Calculated properties

MgHgSi2As4 (I-4); HSE06 hybrid DFT; computed bandgap 1.50 eV
NiIr5 (P-6m2), on the lattice of NiCu5; PBEsol+DMFT; computed bandgap 0.00 eV
orthorhombic AgCa2Pd2 (Immm); SCAN+rVV10; DOS within ~0.2 eV of E_F 0.302 states/eV per atom
orthorhombic IrMo (Cmmm); optB86b-vdW (remark: doubtful: it includes the strain energy of another functional's geometry); heat of formation -0.22 eV atom⁻¹
W2MoC2Si (Cm); DFT (PBEsol); DOS within ~0.2 eV of E_F 0.247 states/eV per atom; polycrystalline shear modulus in the Voigt-Reuss-Hill approximation 164.3 GPa; aggregate Young's modulus Y (VRH) 416.9 GPa; isotropically averaged Drude plasma energy 3.010 eV; orientationally averaged ρλ figure of merit 25.04 10⁻¹⁶ Ω m²; Poisson's ratio ν_H in the Hill approximation 0.268
CdBr3 (C2); evGW0@r2SCAN; computed bandgap 5.08 eV
Hf3TiSe5Te3 (P3m1), at 8 GPa; HSE06 hybrid DFT; computed bandgap 0.00 eV
Cd2Sn2AsSb3 (C2), +3% uniaxial strain along [100], other dimensions held; GAM (remark: without LO-TO splitting); highest-frequency Γ mode without LO–TO splitting 167 cm-1
trigonal Ge6SSe4Te (P3m1); PET-OMat-S (machine-learned potential); bulk modulus B 34 GPa
rhombohedral AsGa7P3Sb3 (R3m); DFT (PBEsol); heat of formation -0.20 eV atom⁻¹
Hf3As4 (I-43d); LAK; DOS within ~0.4 eV of E_F 0.147 states/eV per atom
CuAu-type AgInS2; CAM-B3LYP; computed bandgap 4.07 eV [experiment: AgInS2 (tetragonal chalcopyrite-type): band gap = 1.87 eV]
orthorhombic GeNa2PbSe2Te2 (Fmm2); DFT (PBEsol); S-wave velocity of the polycrystalline material 1.173 km s⁻¹; elastic-constant Debye temperature T_D 130.9 K; hole effective mass m_h* harmonically averaged over directions 0.413 m_e
orthorhombic InOTi3 (Cmmm); MACE-MPA-0 (machine-learned potential); bulk modulus B 113 GPa
orthorhombic Au4HfMg2ScSr2 (C222); r2SCAN meta-GGA; ρ 8.444 g/cm³; avg. NN distance r_NN 2.893 Å; a-axis length 6.267 Å; length of lattice vector b 12.38 Å; unit cell dimension c 6.263 Å; average of the 5 shortest interatomic distances from the Au site 2.790 Å
monoclinic Br3Zn (C2); GAM; heat of formation -0.76 eV atom⁻¹
Ga2AlAsSb2 (I-4m2), -3% uniaxial strain along [110], other dimensions held; DFT (PBEsol); DOS within ~0.2 eV of E_F 0.359 states/eV per atom; strain energy E_s 8.372 meV atom⁻¹; applied uniaxial stress (σ > 0 for tension) -4.197 GPa
Sn3Ge8C (P3m1); r2SCAN meta-GGA; heat of formation 0.36 eV atom⁻¹
InAl3Bi4 (Cm), on the lattice of InAl3Sb4; r2SCAN meta-GGA; lowest ω_opt(Γ) (< 0 if imaginary) 17.39 cm-1
trigonal Hg6S2SeTe3 (P3m1); PET-OMat-S (machine-learned potential); heat of formation -0.12 eV atom⁻¹
trigonal AlAsGa3Sb3 (P3m1); mBEEF; DOS within ~0.2 eV of E_F 0.030 states/eV per atom
orthorhombic AgBr3Na2 (Immm); DFT (PBEsol); lowest ω_opt(Γ) (< 0 if imaginary) 36.27 cm-1; average high-frequency dielectric constant 3.836; n_avg (long-wavelength limit, mean over directions) 1.959
tetragonal BrK2N3 (P4/mbm); DFT (PBEsol) (remark: doubtful); hole effective mass m_h* harmonically averaged over directions 1.878 m_e
tetragonal CaPb4Se5 (I4/m); HSE06 hybrid DFT; computed bandgap 1.46 eV
FrLi3S2 (P-3m1); PET-MAD-S 1.6 (machine-learned potential) (remark: without LO-TO splitting); highest-frequency Γ mode without LO–TO splitting 623 cm-1
4H-SnS2 (P63mc); HSE06+D3; computed E_g (direct) 2.536 eV [experiment: SnS2 (P-3m1): smallest direct gap = 2.88 eV (optical measurement)]
tetragonal CaN2Si (I-42d); HSE06 hybrid DFT; computed bandgap 5.40 eV [experiment: CaN2Si (orthorhombic, Pbca): optical gap = 4.16 eV (approximate value, diffuse reflection spectrum)]
trigonal Hf3S3SeTe2 (P31m), strained +3.38% in shear between [11-20] and [0001]; HSE06+D3(BJ); computed bandgap 0.47 eV
cubic AuBiSn (F-43m); HSE06 hybrid DFT; bulk modulus B 70 GPa
w-AsB, +0.5% (10-10) biaxial strain; DFT (PBEsol); V/N 13.7 Å3/atom [experiment: unstrained AsB (F-43m): volume = 13.63 Å³/atom (diffraction)]
zinc-blende CdSe; DFT (PBEsol); lattice thermal conductivity at 300 K, averaged over x, y and z 8.885 W/(m·K); direction-averaged lattice contribution to the thermal conductivity at 300 K with every element isotopically pure 9.203 W/(m·K) [experiment: CdSe (P63mc): thermal conductivity = 0.063 W/(cm K) (300 K)]
trigonal Ba3NbSe9SrTa (P3m1); HSE06 hybrid DFT; computed bandgap 0.71 eV